Simulation summary

Formula & Symmetry & Case & Theory & Remark & Result & lab value \\
\hline
Na₂SrSnI₆ & R3 & Se incorporated on the I sublattice (site 1 of 2), 1 in every 18 substituted & hybrid DFT (HSE06) & - & calculated widest gap near the Fermi level 2.620 eV; calculated gap between filled and empty levels 0.775 eV; net spin moment of the cell 1 μB; largest spin moment on one atom 0.204 μB & - \\
MgPb₇Se₈ & P1̄ & - & hybrid DFT (HSE06) & - & calculated widest gap near the Fermi level 0.983 eV; calculated gap between filled and empty levels 0.983 eV & - \\
CaAl₂S₄ & I422 & Ba incorporated on the Ca sublattice, 1 in every 4 substituted & evGW@r²SCAN & - & calculated widest gap near the Fermi level 5.758 eV; calculated gap between filled and empty levels 5.758 eV & CaAl2S4 (Fddd): optical gap 4.83 eV (at 13 K, by optical absorption, on a single crystal) \\
CsLi2H3O3 & P21/m & Se substituting for O (site 2 of 3), 1 in 12 & DFT (PBEsol) & - & calculated widest gap near the Fermi level 2.950 eV; calculated gap between filled and empty levels 2.950 eV & - \\
Cs₃PdH₅ & P4/mbm & neutral vacant Cs site (10-fold site), supercell size: 36 atoms & r²SCAN50 & - & calculated widest gap near the Fermi level 3.344 eV; calculated gap between filled and empty levels 1.946 eV; largest spin moment on one atom 0.194 μB & - \\
Rb2PdH4 & P42/mnm & Au substituting for Pd, 1 in 8 & hybrid DFT (HSE06) & - & calculated widest gap near the Fermi level 3.527 eV; calculated gap between filled and empty levels 0.553 eV; net spin moment of the cell 1 μB; largest spin moment on one atom 0.025 μB & - \\
scheelite-type YVO₄ & - & - & GW (G0W0 from r²SCAN) & - & calculated widest gap near the Fermi level 4.742 eV; calculated gap between filled and empty levels 4.742 eV & YVO4 (I41/amd): band gap 3.7 eV (host lattice of activated phosphor) \\
chalcopyrite MgSiAs₂ & - & Cd incorporated on the Mg sublattice, 1 in every 10 substituted & ωB97X & - & calculated widest gap near the Fermi level 5.995 eV; calculated gap between filled and empty levels 5.995 eV & undoped MgSiAs2 (I-42d): band gap 1.83 eV \\
Li₂TaBiO₆ & R3 & Hf incorporated on the Ta sublattice, 1 in every 7 substituted & r²SCAN+D3(BJ) & - & calculated widest gap near the Fermi level 2.203 eV; calculated gap between filled and empty levels 0.000 eV & - \\
YSiO & R3̄m & - & DFT (PBEsol) & - & calculated widest gap near the Fermi level 0.542 eV; calculated gap between filled and empty levels 0.542 eV & - \\
SbSI & C2/m & - & HSE06+D3(BJ) & - & calculated widest gap near the Fermi level 1.972 eV; calculated gap between filled and empty levels 1.972 eV & SbSI (phase not stated): optical gap 2.0 eV (approximate, intrinsic absorption edge) \\
orthorhombic AgCNS & - & Sn incorporated on the Ag sublattice, 1 in every 8 substituted & DFT (PBEsol) & - & calculated widest gap near the Fermi level 1.221 eV; calculated gap between filled and empty levels 0.150 eV & AgCNS (C2/c): band gap 3.4 eV (powder, nanostructure, diffuse reflectance) \\
Cd₅STe₄ & Cm & - & HSE06+D3(BJ) & - & calculated widest gap near the Fermi level 1.105 eV; calculated gap between filled and empty levels 1.105 eV & - \\
rhombohedral As₂Te₃ & - & Zr incorporated on the Te sublattice (6-fold site), 1 in every 21 substituted & MN12-SX & doubtful: the k-points may have missed a band edge, or a crossing of bands & calculated widest gap near the Fermi level 0.580 eV; calculated gap between filled and empty levels 0.580 eV & undoped As2Te3 (amorphous): optical gap 0.83 eV (298 K, Tauc gap) \\
LiSr₃TaO₆ & R3̄c & Mg incorporated on the Li sublattice, 1 in every 4 substituted & HSEsol & - & calculated widest gap near the Fermi level 5.196 eV; calculated gap between filled and empty levels 0.000 eV & - \\
thortveitite-type In₂Si₂O₇ & - & As incorporated on the O sublattice (site 3 of 3), 1 in every 28 substituted & BEEF-vdW & - & calculated widest gap near the Fermi level 0.796 eV; calculated gap between filled and empty levels 0.796 eV & - \\
Zn₂SiO₄-V & Imma & - & hybrid DFT (HSE06) & - & calculated widest gap near the Fermi level 4.188 eV; calculated gap between filled and empty levels 4.188 eV & Zn2SiO4 (willemite, R-3): band gap 5.4 eV \\
HgAl2Po4 & I-4 & neutral Al vacancy (site 1 of 2), 35-atom cell & r²SCAN+D3(BJ) & - & calculated widest gap near the Fermi level 0.578 eV; calculated gap between filled and empty levels 0.000 eV & - \\
NaLi₂AcP₂ & P3̄m1 & neutral Li on the Na site, supercell size: 54 atoms & M05 & - & calculated widest gap near the Fermi level 2.334 eV; calculated gap between filled and empty levels 2.334 eV & - \\
MgP₂ & Pna2₁ & neutral vacant Mg site, supercell size: 48 atoms & hybrid DFT (HSE06) & - & calculated widest gap near the Fermi level 1.619 eV; calculated gap between filled and empty levels 0.169 eV & - \\
β-TeO₃ & - & Y incorporated on the Te sublattice, 1 in every 8 substituted & mBJ & - & calculated widest gap near the Fermi level 1.210 eV; calculated gap between filled and empty levels 0.000 eV & undoped TeO3 (VF3-type rhombohedral (phase I, beta-TeO3), R-3c): band gap 3.25 eV (powder) \\
CaAlSiN₃ & P2₁ & neutral O at an interstitial site, supercell size: 36 atoms & evGW0@PBEsol & - & calculated widest gap near the Fermi level 5.684 eV; calculated gap between filled and empty levels 5.684 eV & undoped CaAlSiN3 (orthorhombic, Cmc21): band gap 4.91 eV \\
TiS₂ & - & Nb incorporated on the Ti sublattice in a sheet, 1 in every 12 substituted & hybrid DFT (HSE06) & - & calculated widest gap near the Fermi level 0.388 eV; calculated gap between filled and empty levels 0.000 eV & - \\
orthorhombic perovskite SrHfO₃ & Pnma & Ca incorporated on the Hf sublattice, 1 in every 8 substituted & hybrid DFT (HSE06) & - & calculated widest gap near the Fermi level 3.899 eV; net spin moment of the cell 2 μB; largest spin moment on one atom 0.575 μB & SrHfO3 (Pnma): band gap 6.1 eV (film, spectroscopic ellipsometry) \\
GeS₂ & I4̄2d & Te incorporated on the S sublattice, 1 in every 32 substituted & DFT-LDA & - & calculated widest gap near the Fermi level 1.995 eV; calculated gap between filled and empty levels 1.995 eV & undoped GeS2 (amorphous): optical gap 3.07 eV (298 K, Tauc gap) \\
Mg₃BN₃ & P4/mmm & In incorporated on the Mg sublattice (4-fold site), 1 in every 24 substituted & hybrid DFT (HSE06) & - & calculated widest gap near the Fermi level 1.045 eV; calculated gap between filled and empty levels 0.000 eV & - \\
MgCN₂ & R3̄m & - & LC-ωPBE & - & calculated widest gap near the Fermi level 10.52 eV; calculated gap between filled and empty levels 10.52 eV & - \\
Cs₂PbCl₂At₂ & I4/mmm & neutral Cl on the At site, supercell size: 35 atoms & rMS-RPBEl & - & calculated widest gap near the Fermi level 2.550 eV; calculated gap between filled and empty levels 2.550 eV & - \\
Cd₂SnSi₂O₈ & C2/m & F incorporated on the O sublattice (site 2 of 4), 1 in every 16 substituted & DFT (PBEsol) & - & calculated widest gap near the Fermi level 0.635 eV; calculated gap between filled and empty levels 0.000 eV & - \\
argutite (GeO₂) & - & Se incorporated on the Ge sublattice, 1 in every 16 substituted & hybrid DFT (HSE06) & - & calculated widest gap near the Fermi level 2.998 eV; calculated gap between filled and empty levels 2.998 eV & undoped GeO2 (rutile, P42/mnm): optical gap 5.35 eV (direct-allowed transition) \\
Sr₅Bi₂O₂ & P4/mmm & Ba incorporated on the Sr sublattice (12-fold site), 1 in every 20 substituted & DD-r²SCANH & - & calculated widest gap near the Fermi level 1.529 eV; calculated gap between filled and empty levels 1.529 eV & - \\
Cr₂TiO₄ & Fddd & neutral vacant Cr site, supercell size: 28 atoms & r²SCAN+rVV10 & doubtful: it relaxed to a cell whose proportions differ from the given one's by over 8% & calculated widest gap near the Fermi level 0.320 eV; calculated gap between filled and empty levels 0.320 eV & - \\